DFT results

MgCd2SSe2 (Imm2), (010) surface, 12.6 Å film; vdW-DF; calculated lowest direct bandgap 1.902 eV
Ca2PF (Pmmn), (010) surface, 10.6 Å film; MGGAC; calculated lowest direct bandgap 0.514 eV
Cs2Sb(010) slab (Pnma), 9.5 Å thick film; GGA-PBEsol (remark: doubtful: the gap is so narrow that the bands may be crossed or inverted); calculated lowest direct bandgap 0.090 eV
ordered GaSe0.5S0.5 (Pmn2_1); rVV10; calculated lowest direct bandgap 0.720 eV
SrPtWO6 (P312); HSE; calculated lowest direct bandgap 3.529 eV; directionally averaged hole effective mass (harmonic mean) 1.480 m_e
Ba2CaB2S6 (C2/m); HSE; calculated lowest direct bandgap 3.185 eV
Pb5CdSe6 (C2/m), (010) surface, 12.8 Å film; BLYP; calculated lowest direct bandgap 1.150 eV
RhBr3 (C2/m), atomically thin sheet, 2-layer stack; DFT-LDA; calculated lowest direct bandgap 1.250 eV
ordered Cs0.2K0.8H(010) slab (C2/m), 8.1 Å thick film; HSE; calculated lowest direct bandgap 3.340 eV
CaBiO3 (P2_1/c); HISS; calculated lowest direct bandgap 2.879 eV
InGa2Sb3 (Cmc21), (110) surface, 4.3 Å film; HISS+SOC; calculated lowest direct bandgap 2.162 eV
ordered In0.5Ga0.5S0.5Te0.5 (P-3m1), atomically thin sheet, 3-layer stack; HSE06+D3; calculated lowest direct bandgap 0.618 eV
LaTaN2O (P21/m), (010) surface, 3.9 Å film; HSE; calculated lowest direct bandgap 3.853 eV; vs experiment: bulk LaTaN2O (alloy, Imma): band gap 2.0 eV (optical measurement)
ordered Cd0.4Hg0.4Zn0.2S (I-4m2); r2SCAN+SOC; calculated lowest direct bandgap 0.868 eV
CaO(0001) slab (P6_3/mmc), 9.5 Å thick film; r2SCAN-L; calculated lowest direct bandgap 3.258 eV; vs experiment: bulk CaO (phase not stated): smallest direct gap 6.88 eV (2 K, at X)
CaMgGe(100) slab (P4/nmm), 13.1 Å thick film; r2SCAN+rVV10; calculated lowest direct bandgap 0.296 eV
RbNa2AuO2 (Pnnm); HSE; calculated lowest direct bandgap 3.482 eV
Na4TlI5 (Immm), (010) surface, 13.2 Å film; r²SCAN; calculated lowest direct bandgap 3.889 eV
Mg2ZnTe3(010) slab (Cc), 13.4 Å thick film; HSE; calculated lowest direct bandgap 3.006 eV
Ca2RuH6 (Fm-3m), (111) surface, 12.3 Å film; HSE; calculated lowest direct bandgap 3.908 eV
RbLiWO4(100) slab (I-4), 14.4 Å thick film; SG4; calculated lowest direct bandgap 4.524 eV
Cs2SiH2F4(010) slab (C2/m), 5.9 Å thick film; GGA-PBEsol; calculated lowest direct bandgap 4.106 eV
alpha-GeS, atomically thin sheet, 4-layer stack; MS2; calculated lowest direct bandgap 1.438 eV; vs experiment: bulk GeS (Pnma): smallest direct gap 1.6 eV (single crystal, room-temperature absorption)
Hf3S2SeTe3 (R3); mBEEF (remark: doubtful: the gap is so narrow that the bands may be crossed or inverted); calculated lowest direct bandgap 0.844 eV